DFT results

With N12, we obtain for Au₈HfZr in P4/m, No. 83 a formation enthalpy of -0.4 eV atom⁻¹.
With HSE, we obtain for CuHgNaSSe₃Si in P1, No. 1 a formation enthalpy of -0.6 eV atom⁻¹.
With MACE-MPA-0 (machine-learned potential), we obtain for AgN₂Ti₃ in P6₃/mmc, No. 194 a formation enthalpy of -1.2 eV atom⁻¹.
With LDA, we obtain for C₆CrNb₂TaV₂ in C2, No. 5 (remark: not the ground state; doubtful: it includes the strain energy of another functional's geometry) a formation enthalpy of -0.4 eV atom⁻¹.
Calculations on YSbO2F2 in P-4m2 with GGA-PBEsol yield a formation enthalpy of -2.8 eV atom⁻¹.
Calculations on BaN₆ (barium diazide) in Fddd, No. 70 with r²SCAN yield a formation enthalpy of -0.2 eV atom⁻¹. In the lab, BaN6 (P21/m) shows a formation enthalpy of -22.26 kJ/mol, or -0.03296 eV/atom (thermochemical measurement).
With HSE, we obtain for AlIn₄N₅ in I4̄m2, No. 119 a formation enthalpy of -0.2 eV atom⁻¹.
With rSCAN, we obtain for MoSe₃TeZr in P3m1, No. 156 (remark: doubtful: it includes the strain energy of another functional's geometry) a formation enthalpy of -0.8 eV atom⁻¹.
Calculations on AgCuSc₂ in P4/mmm, No. 123 with r²SCAN yield a formation enthalpy of -0.3 eV atom⁻¹.
With r2SCAN+D3(BJ), we obtain for BeAg2TiSe4 in I-42m a formation enthalpy of -0.6 eV atom⁻¹.
Calculations on As₃BGa₃N in Amm2, No. 38 with BEEF-vdW yield a formation enthalpy of -0.1 eV atom⁻¹.
With r2SCAN+D3(BJ), we obtain for TiSe₃ (titanium triselenide) in P2₁/m, No. 11 a formation enthalpy of -1.0 eV atom⁻¹.
With rVV10, we obtain for As₂GeSTe₃ in R3m, No. 160 a formation enthalpy of -0.1 eV atom⁻¹.
With BEEF-vdW, we obtain for VRe2 in I4/mmm a formation enthalpy of -0.2 eV atom⁻¹.
Calculations on Cu₂Nb in I4/mmm, No. 139 with LDA+SOC (remark: doubtful: it includes the strain energy of another functional's geometry) yield a formation enthalpy of 0.1 eV atom⁻¹.
With HSE, we obtain for AgP₂Sr₂Zn in P6̄m2, No. 187 (remark: doubtful: it includes the strain energy of another functional's geometry) a formation enthalpy of -0.7 eV atom⁻¹.